Simulation summary

With GLLB-SC, we obtain for a (112̄0) slab of ordered Cd₀.₅Zn₀.₅Se [P3m1, No. 156] (slab thickness = 4.2 Å) a calculated lowest direct band-gap energy E_dir of 4.095 eV. Measurements on bulk Cd0.5Zn0.5Se (alloy, F-43m) find a band gap of 2.1 eV (experimental value quoted from Adachi's 2009 compilation).
With PBE, we obtain for a (100) slab of ordered Ga₀.₆Al₀.₄As [Imm2, No. 44] (slab thickness = 8.1 Å) an E_surf of 0.62 J/m^2.
Calculations on a freestanding sheet of PtHf₄S₈TeSe with r2SCAN+rVV10 yield a VBM depth below vacuum of 5.31 eV.
Calculations on the (11-20) surface of TiAlO3 [R-3] (7.4 Å film) with PBE yield a largest atomic spin magnetic moment of 0.756 μ_B.
Calculations on a (101) slab of sodium indium telluride (NaInTe₂) [I4/mcm, No. 140] (slab thickness = 8.1 Å) with PET-OMat-S (machine-learned potential) yield an E_surf of 0.32 J/m^2.
With PBEsol, we obtain for a (112̄0) slab of Ba₂OS [R3̄m, No. 166] (slab thickness = 6.2 Å) an average nearest-neighbor distance ⟨dNN⟩ of 2.696 Å, a height difference between the highest and lowest nuclei in the film of 4.709 Å and a minimum interatomic distance of 2.478 Å.
Calculations on a (100) slab of zirconium copper silicide (ZrCuSi₂) [P4/nmm, No. 129] (slab thickness = 3.7 Å) with RPBE yield a calculated band gap of 0.00 eV.
With PBEsol, we obtain for a (001) slab of titanium niobium nitride (Ti₂NbN₃) [I4/mmm, No. 139] (slab thickness = 19.2 Å) an E_surf of 1.55 J/m^2.
Calculations on Nb₂Cs₂I₃Br₃ [Amm2, No. 38] with LDA yield a unit cell dimension a of 5.764 Å, a unit-cell edge length b of 7.982 Å and a unit cell dimension c of 14.07 Å.
With PET-OMat-S (machine-learned potential), we obtain for SnGeSSe [R3m, No. 160] a softest optical mode frequency at q = 0 (negative if unstable) of 62.68 cm-1.
Calculations on an antimony-on-silicon substitution (site 1 of 2) in ScSi₂TaO₈ [I4̄m2, No. 119] (substituted fraction x = 1/6) with r²SCAN yield a unit cell dimension a of 6.544 Å, a unit cell dimension c of 6.109 Å, a mean distance between the dopant and its 4 nearest neighbours of 1.910 Å and a ΔV/V (per-atom volumes) of 4.827 %.
Calculations on a neutral selenium vacancy defect in CuLaOSe [P4/nmm, No. 129] (cell size N_atoms = 32) with PBE yield an average outward movement of the atoms coordinating the defect site of -0.338 Å and a largest displacement magnitude among host-lattice atoms of 0.933 Å.
Calculations on a bismuth-on-selenium substitution (site 1 of 2) in SnSSe [P3m1, No. 156] (substituted fraction x = 1/8) with SCAN (remark: doubtful: it includes the strain energy of another functional's geometry) yield a substitution energy of 1.60 eV.
Calculations on ZrHf₃SeS₃Te₄ [Cm, No. 8] with PBE+D3(BJ) yield a mean nearest-neighbour (NN) distance of selenium for a coordination number of 3 of 2.667 Å and a mean nearest-neighbour (NN) distance of sulfur for a coordination number of 3 of 2.542 Å.
Calculations on tantalum vanadium nitride (TaVN) [P4/nmm, No. 129] with r²SCAN yield a N(E) within ~0.2 eV of EF of 0.402 states/eV per atom.
Calculations on a (0001) slab of beta-Sn₃N₄ (slab thickness = 6.9 Å) with PBE+D3(BJ) yield an EA of 4.97 eV.